{"formula": "hexagonal CaSc2Zn6", "sg": "No. 191", "xc": "SG4", "V/N [Å³/atom]": 17.7}
{"formula": "cubic CrCu3", "sg": "No. 221", "xc": "PET-OMat-S (machine-learned potential)", "remark": "not the ground state", "V/N [Å³/atom]": 12.7}
{"formula": "orthorhombic Mo2NiPt", "sg": "No. 25", "case": "at a pressure of 2 GPa", "xc": "SOGGA11", "V/N [Å³/atom]": 14.2}
{"formula": "tetragonal Y2SeO6", "sg": "No. 121", "case": "under biaxial strain of -1% in the (110) plane", "xc": "r2SCAN", "V/N [Å³/atom]": 13.3}
{"formula": "monoclinic Sr2PtI", "sg": "No. 11", "xc": "PET-OMat-S (machine-learned potential)", "V/N [Å³/atom]": 33.5}
{"formula": "tetragonal Ti3Ag2", "sg": "No. 139", "xc": "HISS", "V/N [Å³/atom]": 17.0}
{"formula": "monoclinic Ni2CuAl5", "sg": "No. 3", "xc": "SevenNet-l3i5 (machine-learned potential)", "V/N [Å³/atom]": 13.4}
{"formula": "tetragonal ScPb2TaO6", "sg": "No. 87", "xc": "PBEsol", "V/N [Å³/atom]": 13.2}
{"formula": "CoPd5", "sg": "R32", "case": "-3% biaxial strain in the (0001) plane", "xc": "PBEsol", "V/N [Å³/atom]": 13.6}
{"formula": "hexagonal MnNi3", "sg": "No. 194", "xc": "PBEsol", "V/N [Å³/atom]": 10.7, "experimental value": "MnNi3 (Pm-3m): volume = 11.60 Å³/atom (diffraction)"}
{"formula": "orthorhombic CH4N2Se", "sg": "No. 18", "case": "at a pressure of 2 GPa", "xc": "rVV10", "V/N [Å³/atom]": 10.4}
{"formula": "monoclinic Mg2Pb3GeSn2Se8", "sg": "No. 12", "xc": "PET-MAD-S 1.6 (machine-learned potential)", "V/N [Å³/atom]": 26.1}